{"compound": "VHfPtSe6 (vanadium hafnium platinum selenide)", "space_group": "P3m1, no. 156", "method": "rev-vdW-DF2", "volume [Å³ per atom]": 22.2}
{"compound": "CaGa4O7 (calcium gallium oxide)", "space_group": "C2/c, no. 15", "system": "uniaxially strained by +1.5% along [010]", "method": "EV93", "mean electron mass [electron masses]": 0.39}
{"compound": "Hf3GaC", "space_group": "Pm-3m", "method": "MS-B86bl", "volume [Å³ per atom]": 17.3}
{"compound": "Ti3NiS6 (titanium nickel sulfide)", "space_group": "R-3, no. 148", "system": "+0.8% biaxial strain parallel to (0001)", "method": "PBEsol+DMFT", "largest lasting moment of a d shell in the paramagnet [μB]": 0.322, "largest instantaneous moment of a d shell [μB]": 1.502, "mass enhancement of the quasiparticles": 1.468}
{"compound": "Ag4C4N4STe3", "space_group": "Pm, no. 6", "method": "evGW0@r2SCAN", "theoretical band gap [eV]": 3.11}
{"compound": "Cs3KAg2P2 (cesium potassium silver phosphide)", "space_group": "Pm, no. 6", "method": "hybrid DFT (HSE06)", "volume [Å³ per atom]": 34.2}
{"compound": "Ti8Cr", "space_group": "I4/mmm", "method": "DFT (r2SCAN)", "energy of formation [eV per atom]": 0.14}
{"compound": "MnTiVO4 (manganese titanium vanadium oxide)", "space_group": "Cm, no. 8", "method": "DFT (r2SCAN)", "net moment [μB per atom]": 0.38}
{"compound": "Sc2MnCuSi4 (scandium manganese copper silicide)", "space_group": "Amm2, no. 38", "system": "+2.4% biaxial strain parallel to (001), zero out-of-plane strain", "method": "DFT-PBEsol", "density of states within about 0.2 eV of the Fermi level [states/eV per atom]": 0.494, "energy relative to the unstrained cell [meV/atom]": 17.51, "mean in-plane stress, positive in tension [GPa]": 7.969}
{"compound": "intermetallic Y3Ir3Sn", "space_group": "Cmcm, no. 63", "method": "DFT-PBEsol", "energy of formation [eV per atom]": -0.77}
{"compound": "CsLaPbF6 (cesium lanthanum lead fluoride)", "space_group": "P31c, no. 159", "system": "P3 ordered phase, 100% dissimilar pairs", "method": "DFT (r2SCAN)", "energy relative to the P3 order with 60% unlike pairs [meV/atom]": 14.00}
{"compound": "CdClS2Sb", "space_group": "C2/m, no. 12", "method": "HSE12", "theoretical band gap [eV]": 2.60}
{"compound": "Au3F8Te", "space_group": "C222, no. 21", "method": "r2SCAN-L", "remark": "doubtful: it includes the strain energy of another functional's geometry", "energy of formation [eV per atom]": -1.10}
{"compound": "β-MoNi4", "method": "HISS+SOC", "theoretical band gap [eV]": 0.00, "lab value": "band gap = 0 eV (metallic, no gap)"}
{"compound": "Pd2Cu13", "space_group": "P-1", "system": "+1.5% biaxial strain in the (001) plane", "method": "MEAM (force field)", "volume [Å³ per atom]": 12.1}
{"compound": "Pt3Cu2", "space_group": "R-3m", "system": "at 5 GPa", "method": "HISS", "density of states within about 0.2 eV of the Fermi level [states/eV per atom]": 0.414}
{"compound": "TiNb4C4", "space_group": "I4/m", "system": "+2% uniaxial strain along [110]", "method": "DFT (r2SCAN)", "lattice constant c [Å]": 4.464, "density [g/cm³]": 6.943, "mean distance to the nearest neighbour [Å]": 2.100, "shortest distance from C to its first shell of neighbours [Å]": 2.081, "longest distance from C to its first shell of neighbours [Å]": 2.366, "mean transverse strain [%]": -0.373}
{"compound": "Li2RuO3 (lithium ruthenium oxide)", "space_group": "C2/c, no. 15", "system": "C2 ordered phase, 56% dissimilar pairs", "method": "PBEsol+DMFT", "theoretical band gap [eV]": 0.00, "lab value": "Li2RuO3 (monoclinic dimerized honeycomb (valence bond crystal), P21/m): band gap = 0.11 eV (single crystal, 300 K, infrared reflectance with Tauc-Lorentz fit)"}
{"compound": "WAlS4 (tungsten aluminum sulfide)", "space_group": "Cmmm, no. 65", "method": "BEEF-vdW", "remark": "without LO-TO splitting", "top optical phonon [cm⁻¹]": 423}
{"compound": "CCl6In4O", "space_group": "R3m, no. 160", "method": "r2SCAN+rVV10", "remark": "doubtful", "hole mass (harmonic mean over directions) [m_e]": 1.124}
{"compound": "Cd3Hg3S2Te4", "space_group": "Pm, no. 6", "method": "Stillinger-Weber (force field)", "remark": "without LO-TO splitting", "top optical phonon [cm⁻¹]": 332}
{"compound": "MnSeO5", "space_group": "C2/c", "method": "DFT-PBEsol", "volume [Å³ per atom]": 12.1}
{"compound": "B2InNSb2", "space_group": "P3m1, no. 156", "system": "in the unit cell of GaB2NSb2", "method": "hybrid DFT (HSE06)", "density of states within about 0.2 eV of the Fermi level [states/eV per atom]": 0.044, "shear modulus (Hill average) [GPa]": 71.16, "Young's modulus (Hill average) [GPa]": 184.5, "elastic constant C11 [GPa]": 272.2, "elastic constant C12 [GPa]": 96.71, "elastic constant C13 [GPa]": 75.18}
{"compound": "Hf2IrAl5", "space_group": "C2/m", "method": "DFT-PBEsol", "lowest optical phonon at the zone centre (negative if imaginary) [cm⁻¹]": -68.85}